When NbTi5 [Pmmm, orthorhombic] (+1.2% (010) biaxial strain) is calculated with GGA-PBE (remark: doubtful), the energy relative to the unstrained cell is 1.193 meV/atom.
When FeLi2O3 [Cmc21, orthorhombic] is calculated with GGA-PBEsol (remark: doubtful: the gap is so narrow that the bands may be inverted), the hole mass (harmonic mean over directions) is 3.363 m_e.
We ran PET-OMat-S (machine-learned potential) on Al8EuSr [Cmmm, orthorhombic] (-3% (001) biaxial strain) and found that its energy relative to the unstrained cell is 14.89 meV/atom and its mean in-plane stress, positive in tension is -3.764 GPa.
We ran EAM (force field) on AlCuAg2 [P4/mmm, tetragonal] (external pressure of 16 GPa) and found that its volume is 14.2 Å³ per atom.
We ran rVV10 on RePt2SnS8 [Cm, monoclinic] and found that its net moment is 0.05 μB per atom.
We ran LDA on PdTe2 [P-3m1] and found that its density of states within about 0.2 eV of the Fermi level is 0.502 states/eV per atom.
We ran SevenNet-0 (machine-learned potential) on IrNi3 [Pmm2, orthorhombic] and found that its volume is 11.9 Å³ per atom.
We ran GGA-PBE on CoCu [Pm-3m] and found that its density of states within about 0.2 eV of the Fermi level is 0.832 states/eV per atom, its mean Fermi velocity is 3.252 10⁵ m/s, its spin polarisation near the Fermi level is -68.05 % and its largest spin moment on one atom is 1.459 μB.
We ran Stillinger-Weber (force field) on ZnS (zinc sulphide) [P63mc, hexagonal] (-2% (0001) biaxial strain) and found that its energy relative to the unstrained cell is 6.560 meV/atom and its mean in-plane stress, positive in tension is -3.072 GPa.
We ran rev-vdW-DF2 on FeCrCl4 [Cm, monoclinic] and found that its density of states within about 0.2 eV of the Fermi level is 0.597 states/eV per atom, its spin polarisation near the Fermi level is -51.60 % and its largest spin moment on one atom is 3.593 μB.
We ran optB88-vdW on PtSeTe [P3m1] (P3m1 order with 75% unlike pairs) (remark: doubtful: it includes the strain energy of another functional's geometry) and found that its energy relative to the P-3m1 order with 50% unlike pairs is -6.069 meV/atom.
When Rb2GeSe3 [C2/m, monoclinic] is calculated with GGA-PBEsol, the lattice constant a is 13.88 Å, the lattice constant b is 7.070 Å, the lattice constant c is 9.985 Å, the density is 3.950 g/cm³, the mean distance to the nearest neighbour is 2.695 Å and the β of the conventional cell is 124.5 °. When it is measured, a = 13.885, b = 7.133, c = 9.984 Å (X-ray diffraction, on the paper's own axes).
We ran r²SCAN on ordered Ge0.75Si0.25 [C2/m, monoclinic] (+2% uniaxial deformation along [001]) and found that its volume is 22.4 Å³ per atom.
We ran GGA-PBE on Ga2Al2Cu7 [P-6m2, hexagonal] (+2% uniaxial deformation along [1-100]) and found that its volume is 13.8 Å³ per atom.
We ran GGA-PBEsol on Ta2ScYO8 [P2, monoclinic] (+1.5% biaxial strain in (010), no Poisson relaxation) and found that its energy relative to the unstrained cell is 6.433 meV/atom and its mean in-plane stress, positive in tension is 5.865 GPa.
We ran PET-OMat-S (machine-learned potential) on Al2FeF9 [P-3m1, trigonal] (+2% biaxial strain in (0001), no Poisson relaxation) and found that its energy relative to the unstrained cell is 7.750 meV/atom and its mean in-plane stress, positive in tension is 4.583 GPa.